Formula & Space group & System & measured & Method & Remark & Result \\
\hline
SnSi7 & Pmm2 & - & - & r2SCAN & without LO-TO splitting & top optical phonon 503 cm⁻¹ \\
Y₂Sc₂CSn₂ & I4/mmm & - & - & PET-OMAD-S (machine-learned potential) & without LO-TO splitting & top optical phonon 459 cm⁻¹ \\
germanium monoselenide (GeSe) & Cmcm & - & GeSe (Pnma): formation enthalpy = -50.3 kJ/mol (298.15 K) & PET-OMAD-S (machine-learned potential) & doubtful: it includes the strain energy of another functional's geometry & energy of formation -0.18 eV per atom \\
MoPdGe & P6̄2m & on the lattice of TiPdGe & - & LDA & - & density of states within about 0.2 eV of the Fermi level 0.909 states/eV per atom \\
In2Ga2P3Sb & R3m & - & - & PBEsol & - & volume 24.8 Å³ per atom \\
PtSi & P4/nmm & - & - & LDA & - & lowest optical phonon at the zone centre (negative if imaginary) 100.1 cm⁻¹ \\
w-boron nitride & P6₃mc & +3.38% shear strain between [1-100] and [11-20] & unstrained BN (hexagonal layered (h-BN), P63/mmc): highest zone-centre phonon = 1365 cm⁻¹ (powder, Raman spectroscopy) & r2SCAN+D4 & without LO-TO splitting & top optical phonon 1152 cm⁻¹ \\
ZrAuAg₄ & P6/mmm & - & - & r2SCAN & - & energy of formation -0.02 eV per atom \\
Cs₅HBr₃F & Cm & - & - & r2SCAN+D3(BJ)-ATM+SOC & doubtful: it includes the strain energy of another functional's geometry & energy of formation -1.90 eV per atom \\
Mo₂WRu₃Ni₆ & C2/m & -3.6% biaxial strain in the (001) plane & - & PBEsol & - & volume 11.7 Å³ per atom \\
HgIn₄P₄Se & R3m & - & - & vdW-DF-C09 & doubtful: the gap is so narrow that the bands may be inverted & mean electron mass 0.03 electron masses \\
Mg₂SSe & P3m1 & - & - & PET-OMat-S (machine-learned potential) & - & mean lattice thermal conductivity at 300 K 15.67 W/(m K); lattice thermal conductivity across the c axis at 300 K 16.87 W/(m K); lattice thermal conductivity along the c axis at 300 K 13.26 W/(m K); mean lattice thermal conductivity at 300 K with a single isotope of each element 16.60 W/(m K) \\
YScGa₂ & Amm2 & - & - & SevenNet-0 (machine-learned potential) & without LO-TO splitting & top optical phonon 186 cm⁻¹ \\
Ta₄SiC₂As & P6̄m2 & - & - & LDA & - & calculated band gap 0.00 eV \\
RbAlS2 & C2/c & - & - & r2SCAN & - & hole mass (harmonic mean over directions) 1.690 m_e \\
TlMgInCl₆ & P312 & - & - & HSE06 & - & density 3.413 g/cm³; mean distance to the nearest neighbour 2.603 Å; lattice constant a 6.573 Å; lattice constant c 7.231 Å; mean distance from the Mg site to its 6 nearest neighbours 2.517 Å \\
ScSb2O4Cl & P4/mmm & - & - & PBEsol & - & static permittivity 31.7 \\
cesium hexafluoroaurate (CsAuF₆) & R3̄ & -2% biaxial strain in the (10-10) plane & - & r2SCAN & - & static permittivity 4.3 \\
HfO2 & P42/nmc & +3% biaxial strain in the (110) plane, other dimensions held & unstrained HfO2 (phase not stated): smallest direct gap = 5.9 eV & r2SCAN & - & calculated smallest direct gap 5.196 eV \\
LaCu & Cmcm & - & - & r2SCAN & - & volume 24.8 Å³ per atom \\
Cd3N2 & C2/m & - & Cd3N2 (Ia-3): formation enthalpy = 162 kJ/mol, or 0.336 eV/atom (298 K) & optPBE-vdW & doubtful: it includes the strain energy of another functional's geometry & energy of formation 0.54 eV per atom \\
CdZn₃SeTe₃ & Amm2 & -0.5% biaxial strain in the (010) plane & - & r2SCAN & - & volume 28.4 Å³ per atom \\
discandium carbide (Sc₂C) & Fd3̄m & - & - & MS-PBEl & - & volume 18.0 Å³ per atom \\
CdTlGaSe2Te2 & C2 & - & - & PBEsol & - & volume 30.7 Å³ per atom \\